Task: estimate the MACE-MPA-0 (machine-learned potential) result for Ta2MnFeIr2Al2 (space group #115).
Answer: B0 237 GPa

Q: What does r2SCAN give for Hf2V3Mo2 (space group #166)?
A: The density of electronic states g(E) within roughly 0.2 eV on either side of the Fermi level is 1.306 states/eV per atom.

Q: What does PBEsol+SOC give for SrPtZn4 (space group #187)?
A: The density of electronic states g(E) within roughly 0.2 eV on either side of the Fermi level is 0.518 states/eV per atom.

Q: What does PBEsol give for Ga2Al4AsP5 (space group #156)?
A: The ΔEf is -0.49 eV atom⁻¹.

Task: estimate the r2SCAN result for FeAl5 (space group #189) (remark: doubtful).
Answer: atomic volume 14.1 Å^3/atom

Task: estimate the r2SCAN result for AsNi2GaO6 (space group #146) (on the lattice of SbNi2GaO6).
Answer: calculated electronic band gap 0.96 eV

Task: estimate the SG4 result for Ru4AuGa5 (space group #123).
Answer: ΔEf -0.30 eV atom⁻¹

Q: What does PBEsol give for Sc4P3Bi (space group #221)?
A: The ΔEf is -1.19 eV atom⁻¹.

Q: What does HISS give for C10F22 (space group P-1)?
A: The calculated electronic band gap is 8.55 eV.

Q: What does LDA+SOC give for UPdSn (space group P63/mmc)?
A: The density of electronic states g(E) within roughly 0.2 eV on either side of the Fermi level is 1.871 states/eV per atom, the highest spin magnetic moment among all atomic sites is 1.947 μ_B and the maximum absolute m_orb over all atomic sites is 1.055 μ_B.
In experiments on UPdSn (antiferromagnetic phase, P63mc), the ordered moment is 2 μB (for U).

Task: estimate the HSE06 result for CoNiInSb (space group #51) (-1.5% biaxial strain in the (100) plane) (remark: doubtful: the cells may be in different spin or electronic states, so their differences needn't come from the stated change).
Answer: density of electronic states g(E) within roughly 0.2 eV on either side of the Fermi level 0.317 states/eV per atom, spin polarization around the Fermi energy 1.38 % and highest spin magnetic moment among all atomic sites 1.553 μ_B

Q: What does HSEsol give for rhenium ditelluride (space group #187) (on the lattice of WTe2) (remark: doubtful)?
A: The net magnetization is 0.33 μB/atom.